Task: estimate the DFT (r2SCAN) result for a (10-10)-oriented hexagonal La3Pt2NiSn3 surface (P-62m) (t_film = 19.7 Å).
Answer: work function φ 2.8 eV

Task: estimate the hybrid DFT (HSE06) result for a free-standing 2D crystal of AlSCl.
Answer: calculated widest gap in the density of states around EF 4.773 eV and calculated energy of the lowest unoccupied state relative to the highest occupied state 4.773 eV

Q: What does DFT (r2SCAN) give for rhombohedral Na2ZrTeO6 (R-3)?
A: The hole effective mass (harmonic mean over directions) is 3.057 m_0.

Q: What does DFT (PBEsol) give for tetragonal BaMg2AgGa (I4mm)?
A: The formation energy from the elements is -0.3 eV/atom.

Q: What does DFT (PBEsol) give for V_S× (3-fold site) in orthorhombic Sr2SiS4 (Ama2) (28 atoms/cell)?
A: The calculated widest gap in the density of states around EF is 2.189 eV and the calculated energy of the lowest unoccupied state relative to the highest occupied state is 2.189 eV.
Measurements on Sr2SiS4 (P21/m) find an optical gap of 4.35 eV (roughly, the onset of absorption, at an unstated temperature, by diffuse reflectance, on a powder).

Q: What does r2SCAN+SOC give for the (10-10) surface of Pt2ZnGe2 (P-3m1) (11.2 Å film)?
A: The surface energy γ is 1.1 J/m^2.

Q: What does DFT (LDA) give for a (11-20)-oriented trigonal In2Ga2AsSb3 surface (P3m1) (t_film = 4.4 Å) (remark: doubtful: it includes the strain energy of another functional's geometry)?
A: The surface energy γ is 0.4 J/m^2.

Task: estimate the DFT (LDA) result for Se_W in monoclinic WAs2 (C2/m) (substituted fraction x = 1/12).
Answer: electronic density of states near the Fermi level (within about 0.4 eV) 0.402 states/eV per atom

Q: What does OFR2 give for Ir_Y× in rhombohedral Y2Ir3Ga (R-3m) (vs. pure elements, 48 atoms/cell) (remark: doubtful: it includes the strain energy of another functional's geometry)?
A: The formation energy is 2.8 eV.

Q: What does BLYP give for Al_Co in a sheet of CoPtSe4 (substituted fraction x = 1/6)?
A: The electronic density of states near the Fermi level (within about 0.4 eV) is 0.809 states/eV per atom.

Task: estimate the r2SCAN+SOC result for a neutral Pd vacancy in BaPd2Al5 (Immm) (32-atom cell, from the pure elements) (remark: doubtful: it includes the strain energy of another functional's geometry).
Answer: formation energy 2.9 eV

Task: estimate the hybrid DFT (HSE06) result for I_S (site 2 of 2) in triclinic Sc6Ge2PS3 (P-1) (substituted fraction x = 1/9).
Answer: electronic density of states near the Fermi level (within about 0.4 eV) 0.216 states/eV per atom

Q: What does vdW-DF2 give for H_i× in trigonal Sc4Ga2CN (P-3m1) (vs. pure elements, 32 atoms/cell) (remark: doubtful: it includes the strain energy of another functional's geometry)?
A: The formation energy is -0.1 eV.

Q: What does MACE-MPA-0 (machine-learned potential) give for orthorhombic CaRuGa2 (Pnma)?
A: The formation energy from the elements is -0.5 eV/atom.

Q: What does DFT (r2SCAN) give for In_Ga× (site 2 of 3) in monoclinic In3Ga3As4Sb2 (Pm) (vs. pure elements, 24 atoms/cell)?
A: The formation energy is 0.0 eV.

Task: estimate the DFT (r2SCAN) result for a (100)-oriented orthorhombic Rb2PdP2 surface (Cmcm) (t_film = 13.0 Å).
Answer: electron affinity χ 1.6 eV

Q: What does r2SCAN+D3(BJ) give for the (010) surface of Mg6InGa5 (C2/m) (19.3 Å film)?
A: The electronic density of states near the Fermi level (within about 0.2 eV) is 0.378 states/eV per atom.

Q: What does DFT (PBEsol) give for a (100)-oriented tetragonal SrRh2Sn2 surface (P4/nmm) (t_film = 4.5 Å)?
A: The work function φ is 3.6 eV.

Task: estimate the hybrid DFT (HSE06) result for Mn substituting for Si (next to 3 Ge and 1 Sn) in Sn5Ge4Si3 (P3m1) (1 in 9) (remark: doubtful).
Answer: cell spin magnetic moment 4.994 μ_B

Task: estimate the MACE-MPA-0 (machine-learned potential) result for cubic CdO2.
Answer: isotropic shear modulus μ (Hill approximation) 30.80 GPa, E_Hill 84.46 GPa, elastic stiffness c11 153.9 GPa, elastic stiffness c12 86.72 GPa, elastic stiffness c44 29.08 GPa and Poisson's ratio (Hill) 0.371

Task: estimate the DFT (PBEsol) result for tetragonal Ti4Co (I4/m).
Answer: bulk modulus 138 GPa

Q: What does DFT (PBEsol) give for monoclinic MnZrS3 (P2_1/m)?
A: The formation energy from the elements is -1.1 eV/atom.

Q: What does DFT (r2SCAN) give for monoclinic NbMoS2Se2 (C2/m) (remark: doubtful: it includes the strain energy of another functional's geometry)?
A: The formation energy from the elements is -1.0 eV/atom.

Task: estimate the DFT (r2SCAN) result for In_Ga in rhombohedral Sc4RhPd2Ga (R-3m) (substituted fraction x = 1/4).
Answer: electronic density of states near the Fermi level (within about 0.4 eV) 0.559 states/eV per atom

Q: What does DFT (r2SCAN) give for Si_As (5-fold site) in orthorhombic La2Pd4GeAs3 (C222) (substituted fraction x = 1/9)?
A: The electronic density of states near the Fermi level (within about 0.4 eV) is 0.414 states/eV per atom.

Task: estimate the DFT (r2SCAN) result for a (11-20)-oriented hexagonal MoAs surface (P-6m2) (t_film = 5.0 Å).
Answer: electronic density of states near the Fermi level (within about 0.2 eV) 0.434 states/eV per atom

Q: What does hybrid DFT (HSE06) give for a (001)-oriented orthorhombic Zr2Sn surface (Pnma) (t_film = 18.2 Å)?
A: The work function φ is 3.2 eV.

Q: What does r2SCAN+rVV10 give for Fe_Mo (next to 4 Se and 2 Te) in orthorhombic TaMoSe3Te (Pmm2) (with 12.5% iron) (remark: doubtful: the cells may be in different spin or electronic states, so their differences needn't come from the stated change)?
A: The electronic density of states near the Fermi level (within about 0.4 eV) is 0.402 states/eV per atom.

Task: estimate the hybrid DFT (HSE06) result for a (110)-oriented monoclinic Bi3Te2Se2 surface (C2/m) (t_film = 8.3 Å).
Answer: calculated Eg (direct) 0.304 eV

Q: What does DFT (LDA) give for V_Ru× in tetragonal Ca2RuIr3Si4 (P-4m2) (vs. pure elements, 40 atoms/cell) (remark: doubtful: it includes the strain energy of another functional's geometry)?
A: The formation energy is 1.9 eV.

Q: What does DFT (PBEsol) give for a (001)-oriented cubic VMo surface (Fd-3m) (t_film = 10.6 Å)?
A: The electronic density of states near the Fermi level (within about 0.2 eV) is 0.998 states/eV per atom, the spin polarisation in the vicinity of the Fermi level is 19.03 % and the largest local spin magnetic moment μ_spin is 1.535 μ_B.

Q: What does MACE-MPA-0 (machine-learned potential) give for stillwellite-type SrBPO5?
A: The atomic volume is 12 Å³ per atom.
In experiments on SrBPO5 (P3221), the volume is 11.75 Å³/atom (diffraction).